First-principles data

1. Cu3AlS4 (I-42m): MACE-MPA-0 (machine-learned potential) B0 76 GPa
2. hexagonal palladium monotelluride, +3.38% shear strain between [0001] and [1-100]: DFT-HSE06 computed VBM–CBM gap 0.00 eV; vs expt.: unstrained PdTe (NiAs type, P63/mmc): band gap = 0 eV (a metal, no gap)
3. HfNb4N5 (C2/m): DFT-r2SCAN mean Hf-site bond distance (CN = 6) 2.183 angstrom
4. Sr2IrO4 (distrontium iridium tetroxide) (P4/mmm): DFT-r2SCAN V/N 16.5 Å3/atom; vs expt.: Sr2IrO4 (I41/acd): volume = 13.89 Å³/atom (diffraction)
5. O3-NaScO2 (R-3m), +6.75% shear strain between [0001] and [1-100]: AM05 computed VBM–CBM gap 3.91 eV
6. Cs2CaMn2Te4 (C2/m), +2.4% biaxial strain in the (010) plane: DFT-r2SCAN cell length a 17.64 angstrom, b-axis length 4.508 angstrom, cell parameter along the c axis 9.229 angstrom, density ρ 4.423 g/cm^3, mean nearest-neighbour distance 3.036 angstrom, shortest Te–neighbor distance in the first coordination shell 2.698 angstrom
7. Cd3HgS2Te2 (R3m): HISS+SOC computed VBM–CBM gap 0.49 eV
8. LiH3N3C3Se3Cl (R3m), at 8 GPa: rev-vdW-DF2 computed minimum direct energy gap 0.947 eV
9. Co4Pd3Ni2 (C2/m): PET-OMat-S (machine-learned potential) V/N 12.5 Å3/atom
10. YPt5As (P4/mmm): OFR2 V/N 16.8 Å3/atom
11. hexachlorobenzene (C6Cl6), +1% biaxial strain in the (100) plane, other dimensions held: r2SCAN+D3(BJ) electron band mass 0.81 m_0
12. BaBiCuS3 (Cmcm): DFT-r2SCAN formation energy per atom -1.10 eV atom⁻¹
13. C2H4N2Se2 (P21/c): r2SCAN+D3(BJ) computed minimum direct energy gap 1.976 eV
14. Cu6SiO8 (Fm-3m), at 6 GPa: DFT-PBEsol V/N 11.5 Å3/atom
15. beta-cesium lead bromide, -1.2% biaxial strain in the (001) plane: PET-MAD-S 1.6 (machine-learned potential) V/N 39.9 Å3/atom; vs expt.: unstrained CsPbBr3 (Pnma): volume = 39.83 Å³/atom (diffraction)
16. tetragonal cesium superoxide, -1.2% biaxial strain in the (001) plane: optB88-vdW lowest optical-branch frequency at the BZ center (negative for an imaginary mode) 159.3 cm⁻¹
17. B20 cobalt monogermanide (P213): LAK (remark: doubtful: it includes the strain energy of another functional's geometry) formation energy per atom 0.16 eV atom⁻¹
18. W2MoSe3STe2 (P1), P1 order with 38% unlike pairs: M06-SX (remark: doubtful: it includes the strain energy of another functional's geometry) ΔE relative to the Cm ordered structure (42% unlike pairs) -4.993 meV per atom
19. AgCrRh2 (P4/mmm): r2SCAN+SOC (remark: doubtful: a missing or small moment may come from starting with too little spin, or none) electronic DOS in a window of about ±0.2 eV centered on the Fermi energy 0.977 states/eV per atom
20. CH3N3O2Se (P-1), at 4 GPa: rVV10 lowest optical-branch frequency at the BZ center (negative for an imaginary mode) 54.73 cm⁻¹
21. C2H2Cl4 (P21/c): DFT (LDA) (remark: doubtful: it includes the strain energy of another functional's geometry) formation energy per atom -0.36 eV atom⁻¹
22. VZrCN (P4mm): DFT-r2SCAN V/N 10.9 Å3/atom
23. V2MoSn (Ama2): DFT-PBEsol V/N 15.2 Å3/atom
24. NbMoSeTe3 (P-6m2), -2.25% uniaxial strain along [1-100], other dimensions held: DFT (LDA) computed VBM–CBM gap 0.00 eV
25. OsCl4 (osmium tetrachloride) (Cmmm), -1% biaxial strain in the (001) plane: r2SCAN+D3(BJ) largest atomic spin magnetic moment 1.421 μ_B, strain energy Es 0.948 meV per atom, half-trace of the in-plane stress tensor (compression negative) -0.395 GPa
26. MnFeCd (Pnma), on the lattice of MnFeGa: DFT-r2SCAN net spin moment 2.07 μB per atom
27. CePtSi (P63/mmc), on the lattice of CeNiSi: DFT-PBEsol elastic modulus C33 181.4 GPa, elastic modulus C44 57.84 GPa, Poisson's ratio (Hill) 0.369, longitudinal sound velocity vl (polycrystalline) 4.882 km/s, transverse elastic wave velocity in the polycrystal 2.226 km/s, Debye characteristic temperature from elastic data 284.9 K
28. Co4Si (I4/m), spins ferromagnetic: DFT-PBEsol V/N 10.3 Å3/atom
29. C7H6N4S (P-1), at 0.5 GPa: r2SCAN+D3(BJ) cell length a 3.746 angstrom, b-axis length 8.495 angstrom, density ρ 1.607 g/cm^3, mean nearest-neighbour distance 1.227 angstrom, shortest C–neighbor distance in the first coordination shell 1.087 angstrom, maximum first-shell bond length around carbon 1.482 angstrom
30. TiCu2Al (P4/mmm): DFT-HSE06 elastic modulus C33 177.5 GPa, elastic modulus C44 105.4 GPa, largest atomic spin magnetic moment 0.860 μ_B, Poisson's ratio (Hill) 0.241, longitudinal sound velocity vl (polycrystalline) 6.155 km/s, transverse elastic wave velocity in the polycrystal 3.594 km/s
31. Ti5Nb (Amm2), -2% uniaxial strain along [001]: DFT-PBEsol V/N 16.6 Å3/atom
32. CaCuTe2 (P4/mmm), on the lattice of CaAgTe2: DFT-PBEsol electronic DOS in a window of about ±0.2 eV centered on the Fermi energy 0.603 states/eV per atom, mean Fermi speed 4.408 10⁵ m/s